| Formula | Space group | System | Theory | Volume [Å3/atom] | measured |
|---|---|---|---|---|---|
| Al₃Ga₂InP₆ | #115 | 0.5 GPa | PBEsol+D3 | 20.8 | - |
| GeLiNaSe₄Zn | #7 | - | hybrid DFT (HSE06) | 25.8 | - |
| AgGaZr₆ | #200 | - | SevenNet-l3i5 (machine-learned potential) | 21.3 | - |
| Ir3Ga2Al | P4/mmm | - | DFT (r2SCAN) | 13.7 | - |
| Zr2SSeTe2 | P3m1 | -0.8% uniaxial strain along [11-20] | HSE06+D3(BJ) | 25.2 | - |
| 15R-zinc sulfide | #160 | - | DFT (PBEsol) | 19.2 | volume 19.85 Å³/atom (15-layer polytype, diffraction) |
| Cd₅SSeTe₃ | #160 | uniaxial strain ε = -0.8% along [0001] | DFT (PBEsol) | 30.8 | - |
| C₄Hf₃Ti | #123 | - | DFT (PBEsol) | 11.7 | - |
| CdSiN2 | I-42d | at 20 GPa | vdW-DF | 11.3 | - |
| AlAsTeZn | #160 | - | DFT (PBEsol) | 25.2 | - |
| zinc silicate (Zn₂SiO₄) | #36 | - | LC-ωPBE | 8.8 | Zn2SiO4 (R-3): volume 12.46 Å³/atom (diffraction) |
| NiTa₂V₃ | #166 | - | optB88-vdW | 14.5 | - |
| Ge₃Si₅Sn₂ | #160 | - | hybrid DFT (HSE06) | 23.6 | - |
| HfS₅SeSn₂ | #156 | - | r2SCAN+D3(BJ) | 23.2 | - |
| Ag2ZrP2 | P-3m1 | - | DFT (PBEsol) | 17.7 | - |
| HfNTa₂ | #129 | 6 GPa | PET-OMat-S (machine-learned potential) | 14.8 | - |
| wurtzite gallium phosphide | #186 | -1.5% (112̄0) biaxial strain | GFN1-xTB (tight binding) | 22.1 | unstrained GaP (F-43m): volume 20.24 Å³/atom (diffraction) |
| chalcopyrite copper indium diselenide | #122 | 2 GPa | DFT (PBEsol) | 23.4 | CuInSe2 (I-42d) at ambient pressure: volume 24.24 Å³/atom (diffraction) |
| Ga₂TiZn | #123 | - | hybrid DFT (HSE06) | 15.0 | - |
| AgAl₃Ni₂ | #65 | - | hybrid DFT (HSE06) | 13.2 | - |
| Zn2Al2S2Se3 | P-3m1 | - | r2SCAN+D3(BJ) | 21.0 | - |
| GaI₄Y | #12 | - | DFT (LDA) | 36.9 | - |
| C₂ClNO | #2 | 3 GPa | r2SCAN+D3(BJ) | 14.2 | - |
| Ag₅In | #155 | - | hybrid DFT (HSE06) | 18.3 | - |